Within evGW0@r2SCAN, InCu2TlCl6 (#148) (at a pressure of 2 GPa) is found to have a theoretical lowest direct bandgap of 3.553 eV.
Within MS-PBEl, sphalerite (ZnS) (+2% equibiaxial strain in (110), other strain components zero) is found to have a theoretical lowest direct bandgap of 2.255 eV. Measurements on unstrained ZnS (zinc blende, F-43m) find a band gap of 3.7 eV.
CdCN2 (R-3m) (+1.6% biaxial strain in the (11-20) plane) was studied in GLLB-SC, where its theoretical lowest direct bandgap equals 3.837 eV.
MgSiO3 post-perovskite (#63) (+2% uniaxial deformation along [010]) was studied in DFT-HSE06, where its theoretical lowest direct bandgap equals 6.843 eV. When unstrained MgSiO3 (enstatite, Pbca) is measured, the band gap is 8.8 eV (300 K, normal-incidence specular reflectance).
PbLiSb (#129) was studied in DFT-PBEsol, where its theoretical lowest direct bandgap equals 0.710 eV.
Within HISS, Tl2Ca2SrAs4 (#12) is found to have a theoretical lowest direct bandgap of 0.899 eV.
Within GW (G₀W₀@HSE06), B1 YN (+3% uniaxial deformation along [001]) is found to have a theoretical lowest direct bandgap of 1.617 eV. In experiments on unstrained YN (Fm-3m), the smallest direct gap is 1.45 eV (powder, optical absorption edge).
ordered Rb0.5Cs0.5Br (#166) was studied in evGW0@r2SCAN, where its theoretical lowest direct bandgap equals 7.384 eV.
Within DSH, InCd2KSe4 (#121) (+3% equibiaxial strain in (001)) is found to have a theoretical lowest direct bandgap of 1.621 eV.
Ba2MgSe2Cl2 (I4/mmm) was studied in evGW0@r2SCAN, where its theoretical lowest direct bandgap equals 4.152 eV.
ZnSiN2 (#160) was studied in DSH, where its theoretical lowest direct bandgap equals 2.277 eV.
HgN2 (#12) was studied in DFT-HSE06, where its theoretical lowest direct bandgap equals 1.159 eV.
Within DFT-HSE06, YCO (#12) is found to have a theoretical lowest direct bandgap of 4.492 eV.
Within MN12-SX, Pb4SSe2Te (Cmmm) is found to have a theoretical lowest direct bandgap of 1.056 eV.
Within r2SCANh, Mg3BN3 (#194) is found to have a theoretical lowest direct bandgap of 2.511 eV.
Ga2Na2O2SSe (#6) (+2% equibiaxial strain in (001), other strain components zero) was studied in GW (G₀W₀@PBE), where its theoretical lowest direct bandgap equals 3.978 eV.